First-principles data

## (101̄0) NbReSi surface (P6̄2m, #189), 6.0 Å film
r2SCAN results
work function Φ: 4.48 eV

## (0001) corundum-type In₂O₃ surface (R3̄c, #167), 4.9 Å film
PET-MAD-S 1.6 (machine-learned potential) results
surface energy γ: 1.43 J m⁻²

## (112̄0) MgGeN₂ surface (P3m1, #156), 4.8 Å film
HSE06@PBE results
CBM depth below vacuum: 4.12 eV

## anatase (TiO₂)
HSE06 results
computed direct band gap: 3.897 eV
observed: smallest direct gap 3.98 eV (anatase, experiment quoted from earlier work)

## (110) TaNb₃ surface (Fm3̄m, #225), 9.3 Å film
LDA results
work function Φ: 5.12 eV

## (112̄0) Si₃C surface (R3m, #160), 6.6 Å film
r2SCAN results
D(E) averaged from about 0.2 eV below to about 0.2 eV above E_F: 0.198 states/eV per atom

## Sn₂Si₃CGe₄ (Cm, #8)
PBEsol results
nearest-neighbor distance averaged over Si atoms: 2.136 Å
nearest-neighbor distance averaged over Sn atoms: 2.409 Å

## (100) GeSc₂Te₄ surface (I4̄m2, #119), 11.7 Å film
PBEsol results
CBM depth below vacuum: 4.40 eV

## W4S5Te3 (Cm), Ta substituting for W (next to 5 S and 1 Te), 1 in 8
LDA results
remark: doubtful: it includes the strain energy of another functional's geometry
substitution energy: -0.90 eV

## MgAl₂O₄ spinel
PBEsol results
ΔE_f: -3.05 eV per atom
observed: formation enthalpy -2299.1 kJ/mol (298.15 K, oxide melt solution calorimetry)

## GeSiO4 (P21/c), (001) surface, 7.0 Å film
PBE+D3 results
CBM depth below vacuum: 4.30 eV

## Mg3Zn2O5 (C2/m), (100) surface, 8.7 Å film
PBEsol results
average nearest-neighbor distance: 1.981 Å
film thickness (nucleus to nucleus): 7.729 Å
shortest interatomic distance: 1.866 Å

## MgRuN₂ (R3m, #160)
SevenNet-l3i5 (machine-learned potential) results
isotropic shear modulus μ (Hill approximation): 22.41 GPa
Young's modulus (Voigt–Reuss–Hill average): 63.84 GPa
stiffness matrix element C11: 202.8 GPa
stiffness matrix element C12: 153.7 GPa
stiffness matrix element C13: 101.0 GPa
stiffness matrix element C33: 173.1 GPa

## NaBiZrTiO6 (Cm)
LAK results
remark: doubtful: it includes the strain energy of another functional's geometry
ΔH_mix relative to NaBiTi₂O₆ (C2/m) and NaBiZr₂O₆ (C2/m): 4.466 meV atom⁻¹

## Mg₃ZnO₄ (Pm3̄m, #221), Ag(Zn) center, 1 in 4
HSEsol results
computed largest energy gap near the Fermi level: 2.707 eV
computed electronic gap between occupied and empty levels: 0.000 eV

## L10 PdAu
LDA results
average electron speed at the Fermi level: 5.048 10⁵ m/s

## Ga₃AlAs₄ (Amm2, #38), As(Ga)⁰ center (site 1 of 2), 32-atom cell, from the pure elements
PBE results
energy of formation: 1.91 eV

## (100) tetragonal SrHfO₃ surface, 5.8 Å film
r2SCAN results
computed direct band gap: 4.224 eV
observed: SrHfO3 (Pnma): band gap 6.1 eV (film, spectroscopic ellipsometry)

## (001) MnP-type NiSi surface (Pnma, #62), 11.3 Å film
SevenNet-l3i5 (machine-learned potential) results
surface energy γ: 1.69 J m⁻²

## W2Mo3S3Se7 (Cm)
optB88-vdW results
remark: doubtful
conduction-band effective mass: 0.64 m₀

## CoSbS (P2₁3, #198), S(Co)⁰ center, 24-atom cell
B3LYP results
computed largest energy gap near the Fermi level: 0.574 eV
computed electronic gap between occupied and empty levels: 0.000 eV
net spin magnetic moment per cell: 1 μ_B
highest spin moment of any atom: 0.413 μ_B
observed: CoSbS (Pbca): optical gap 0.62 eV (roughly, below 200 K, by extrapolating the optical absorption edge, on a single crystal)

## (0001) β-Si₃N₄ surface, 7.3 Å film
optB88-vdW results
computed direct band gap: 1.895 eV
observed: bulk Si3N4 (c (cubic), Fd-3m): band gap 4.8 eV

## Sn₂Sb₂Te₅ (Cm, #8)
HSEsol results
computed energy band gap: 0.00 eV

## (112̄0) LaYO₃ surface (P3m1, #156), 7.6 Å film
LDA results
remark: doubtful: it includes the strain energy of another functional's geometry
surface energy γ: 1.31 J m⁻²